DFT results

## Co₃Pt [Pm3̄m], under 15 GPa
EAM (force field) results
average volume per atom: 11 Å3/atom

## trigonal Te [P3₁21], -1% (0001) biaxial strain
HSE06 results
theoretical energy gap: 0.5 eV
measured: unstrained Te (P3121): band gap = 0.34 eV (300 K)

## W₂Se₃S, 2D form, biaxial in-plane strain ε = +2%
GFN1-xTB (tight binding) results
strain energy: 9.386 meV per atom
average in-plane stress σ2D (+ tensile, − compressive): 2.359 N/m

## BaCl₂ [Pnma]
PBEsol results
D_calc: 4.085 g/cm^3
mean nearest-neighbour distance: 3.079 angstrom
cell parameter a: 7.761 angstrom
b: 4.675 angstrom
c lattice constant: 9.331 angstrom
first-shell ⟨d⟩ at the Cl site: 3.383 angstrom
measured: density = 3.91 g/cm³ (orthorhombic), a = 7.878, b = 4.731, c = 9.415 Å (diffraction, on the paper's own axes)

## ZrTiO4 [Cmmm]
PBE results
average volume per atom: 12 Å3/atom

## MnFeNi₂P₂ [Pmn2₁]
PBE results
E_form: -0.5 eV per atom

## VMoNiGa₂ [Cmce]
PBE results
average volume per atom: 14 Å3/atom

## Ga₄N₂PAs [I4̄2m], +3% (110) biaxial strain, out-of-plane dimension fixed
r2SCAN results
strain energy: 23.79 meV per atom
average in-plane stress (tensile positive): 7.428 GPa